| Crystal | Symmetry | System | experiment | Theory | Remark | Result |
|---|---|---|---|---|---|---|
| rock salt SrO | - | (001) slab, film thickness 10.3 Å | - | rigid-ion Morse (force field) | - | surface energy 0.59 J/m2 |
| tetragonal Ta₃Ga₂ | P4/mbm | - | - | DFT-PBE | doubtful: it includes the strain energy of another functional's geometry | formation enthalpy -0.27 eV/atom |
| TiNbSiGe | Cm | neutral Ge vacancy, 32-atom cell, from the pure elements | - | DFT-PBE | - | formation enthalpy 2.07 eV |
| Ta2AsP | Imm2 | (010) surface, 3.4 Å film | - | DFT-r2SCAN | doubtful: the gap is so narrow that the bands may be crossed or inverted | theoretical E_gap 0.13 eV |
| w-BN | P6₃mc | (11-20) slab, film thickness 7.6 Å | - | DFT-r2SCAN | doubtful: it includes the strain energy of another functional's geometry | surface energy 2.38 J/m2 |
| trigonal InGaSSe | P3m1 | atomically thin sheet, N = 2 layers | - | HSE06@PBE | - | theoretical direct band gap 1.893 eV |
| hexagonal KSrCO₃F | P-6m2 | (11-20) slab, film thickness 7.8 Å | bulk KSrCO3F (P-6m2): optical gap = 6.36 eV (single crystal, UV transmission cut-off wavelength) | DFT-PBE | - | theoretical direct band gap 3.490 eV |
| trigonal Mg₃SSe₂ | P-3m1 | (10-10) slab, film thickness 6.6 Å | - | DFT-PBEsol | - | theoretical E_gap 0.78 eV |
| rutile RhO₂ | - | (100) slab, film thickness 6.7 Å | - | SevenNet-l3i5 (machine-learned potential) | - | surface energy 1.48 J/m2 |
| Ga7As4Sb3 | R3 | - | - | PET-OMAD-S (machine-learned potential) | - | atomic volume 25.0 Å³ per atom |
| monoclinic GeSi₉C₂ | Pm | P_Si defect (site 3 of 9), 1-in-18 replacement | - | DFT-PBEsol | - | D(E) averaged from about 0.4 eV below to about 0.4 eV above EF 0.141 states/eV per atom |
| rhombohedral Pb₂SSe | R-3m | - | - | DFT-PBE | - | lattice constant a 4.315 Å; c 21.14 Å; density 7.677 g/cm³; average distance from each atom to its closest neighbor 3.033 Å; shortest interatomic distance 3.013 Å |
| Cu2AgTaS2Te2 | P2 | - | - | DFT-r2SCAN | doubtful: it includes the strain energy of another functional's geometry | mixing energy relative to Cu₃TaS₂Te₂ and Ag₃TaS₂Te₂ in the Cmm2 structure -11.26 meV atom⁻¹ |
| gamma-SnF2 | P41212 | (001) surface, 6.2 Å film | - | DFT-PBEsol | - | surface energy 0.39 J/m2 |
| orthorhombic NbSn₂ | Fddd | (010) slab, film thickness 9.9 Å | - | DFT-PBE | - | average distance from each atom to its closest neighbor 2.824 Å; distance between the top and bottom atomic planes of the slab 8.500 Å; shortest interatomic distance 2.689 Å |
| rhombohedral WSSe | R3m | atomically thin sheet, number of layers: 1 | - | DFT (LDA) | doubtful | EA 3.87 eV |
| body-centered tetragonal In | - | (100) slab, film thickness 5.0 Å | - | WC | doubtful | D(E) averaged from about 0.2 eV below to about 0.2 eV above EF 0.560 states/eV per atom |
| GeO2 | I41/amd | - | GeO2 (rutile, P42/mnm): band gap = 4.68 eV | DFT-PBEsol | - | theoretical E_gap 2.38 eV |
| CdZnGa4O8 | F-43m | neutral Zn-on-Ga antisite, 28-atom cell | - | DFT-PBEsol | - | cell spin magnetic moment 0.999 μ_B; maximum site-projected spin moment 0.127 μ_B |
| C49 TiSi2 | Cmcm | neutral Si vacancy (8-fold site), 30-atom cell, Ti-rich | - | DFT-PBE | doubtful: it includes the strain energy of another functional's geometry | formation enthalpy 0.35 eV |
| hexagonal La₇Sc | P-6m2 | - | - | DFT-r2SCAN | - | D(E) averaged from about 0.4 eV below to about 0.4 eV above EF 1.686 states/eV per atom; largest normal-mode wavenumber at the simulation cell's Brillouin-zone center 118.0 1/cm |
| ZrSn3Se8 | P-3m1 | - | - | r²SCAN+D3(BJ) | - | lattice constant a 7.648 Å; c 6.211 Å |
| hexagonal TaWS₄ | P-6m2 | La_Ta defect, 1-in-4 replacement | - | r²SCAN+D3(BJ) | - | substitutional energy 1.96 eV |
| PtPd | C2/m | (100) surface, 18.2 Å film | - | PET-OMAD-S (machine-learned potential) | - | surface energy 1.62 J/m2 |
| trigonal Hg₂SeTe | P3m1 | (11-20) slab, film thickness 6.7 Å | - | DFT-HSE06 | - | EA 3.99 eV |
| tetragonal Pt₂Cu₂Te₃S | I4/mmm | - | - | DFT-PBEsol | - | formation enthalpy -0.04 eV/atom |
| VCr2Ta3C6 | P3 | - | - | revPBE | - | D(E) averaged from about 0.4 eV below to about 0.4 eV above EF 0.481 states/eV per atom; mixing energy relative to VTaC₂ and CrTaC₂ in the P-6 structure -15.82 meV atom⁻¹ |
| monoclinic Si₂SeS₃ | Cm | - | - | PBE+D3(BJ) | - | ε∞ (isotropic average) 4.528; directionally averaged long-wavelength refractive index 2.128 |
| tetragonal Ba₃In₂O₆ | I4/mmm | (101) slab, film thickness 8.2 Å | - | vdW-DF2 | - | theoretical direct band gap 1.186 eV |
| rhombohedral TaNbC₂ | R-3m | (11-20) slab, film thickness 6.3 Å | - | DFT-PBE | doubtful: it includes the strain energy of another functional's geometry | surface energy 3.26 J/m2 |
| orthorhombic Fe₃Co₂ | Fmmm | (010) slab, film thickness 7.9 Å | - | PET-OMat-S (machine-learned potential) | - | surface energy 2.35 J/m2 |
| CaC2-type BaO₂ | - | (001) slab, film thickness 10.1 Å | - | LAK | doubtful: it includes the strain energy of another functional's geometry | surface energy 0.38 J/m2 |